Simulation summary

- rhombohedral HfZr₃N₂ (hafnium zirconium nitride) (space group R-3m): r2SCAN+rVV10 calculated band gap 0.00 eV
- orthorhombic Ti₃SiN (space group Cmcm): HSE06 hybrid DFT calculated band gap 0.00 eV
- tetragonal YC₂O₆ (space group I-42d): r2SCAN meta-GGA calculated band gap 0.00 eV
- tetragonal Al₂₇Cu₈LiAs₁₈Se₁₈ (space group P-4m2): r2SCANh calculated band gap 2.03 eV
- orthorhombic BaSrZnP₂ (barium strontium zinc phosphide) (space group Cmc2₁): HSE06 hybrid DFT calculated band gap 0.62 eV
- orthorhombic Zn₂NCl (space group Pna2₁): an optimally tuned hybrid with spin-orbit coupling calculated band gap 4.13 eV; vs measured: band gap = 3.21 eV
- hexagonal BiInO₂ (bismuth indium oxide) (space group P6₃/mmc): HSE06 with spin-orbit coupling calculated band gap 0.00 eV
- orthorhombic BaCdSb₂ (barium cadmium antimonide) (space group Pnma): HSE06 with spin-orbit coupling calculated band gap 0.11 eV